Simulation summary

Compound & Symmetry & Case & Theory & Remark & Formation energy per atom [eV per atom] & experiment \\
\hline
orthorhombic NbTaAg2S6 & Pmc2_1 & - & rev-vdW-DF2 & - & -0.78 & - \\
orthorhombic Sn2Zn3Ag3 & Pmm2 & - & r2SCAN & - & 0.12 & - \\
rhombohedral AlB2N3 & R32 & - & SevenNet-0 (machine-learned potential) & doubtful: it includes the strain energy of another functional's geometry & -0.88 & - \\
CdZnV2O7 & C2 & - & PBE & doubtful: it includes the strain energy of another functional's geometry & -1.96 & - \\
monoclinic TiZrI8 & C2 & - & PBE & doubtful: it includes the strain energy of another functional's geometry & -1.02 & - \\
tetragonal AlSc4N5 & I4/mmm & - & PBE & - & -1.71 & - \\
VCr2O6 & P42/mnm & - & PBE+U & - & -2.21 & - \\
InBP2 & P-4m2 & - & PBEsol & - & 0.04 & - \\
trigonal Al3PAs2 & P3m1 & - & SevenNet-l3i5 (machine-learned potential) & - & -0.55 & - \\
Ca3GeS & Pm-3m & - & r2SCAN & doubtful: it includes the strain energy of another functional's geometry & -1.08 & - \\
Ba2GaVO6 & Pmm2 & - & PBE & - & -2.46 & - \\
VPt2Se4Te2 & C2/m & - & PET-OMat-S (machine-learned potential) & - & -0.38 & - \\
cubic ZrBaO3 & Pm-3m & started as R3m & SevenNet-0 (machine-learned potential) & - & -3.27 & formation enthalpy -1780 kJ/mol, or -3.689 eV/atom (298 K, Barin's thermochemical tables) \\
rhombohedral Al2GaInO6 & R3 & R3 order with 88% unlike pairs & MS2 & doubtful: it includes the strain energy of another functional's geometry & -2.52 & - \\
hexagonal ScCuO2 & P-6m2 & - & r2SCAN & doubtful: it includes the strain energy of another functional's geometry & -2.21 & - \\
BeCd4Zn3Te8 & Pm & - & PBE+D3(BJ) & doubtful: it includes the strain energy of another functional's geometry & -0.19 & - \\
tetragonal Al2CuNi & P4/mmm & - & SevenNet-0 (machine-learned potential) & doubtful: it relaxed to a cell whose proportions differ from the given one's by over 8% & -0.44 & - \\
cubic SnTe2O6 & Pa-3 & - & MACE-MPA-0 (machine-learned potential) & - & -1.39 & - \\
cubic SnHgNa2 & F-43m & - & PBEsol & - & -0.24 & - \\
Hg2ZnS2Se & I-4m2 & - & PBE & - & -0.38 & - \\
monoclinic TiHfO4 & Pc & - & WC & doubtful: it includes the strain energy of another functional's geometry & -3.36 & TiHfO4 (orthorhombic alpha-PbO2 type, disordered, Pbcn): formation enthalpy -2034 kJ/mol (powder, 298 K, oxide-melt solution calorimetry with tabulated oxide enthalpies) \\
trigonal Mo3W2TaC6 & P3m1 & - & r2SCAN & - & -0.23 & - \\
monoclinic AlGa2InP4 & Cm & - & LAK & doubtful: it includes the strain energy of another functional's geometry & -0.54 & - \\
orthorhombic SnIn3Cu2Au2 & Pmm2 & - & SevenNet-0 (machine-learned potential) & - & -0.09 & - \\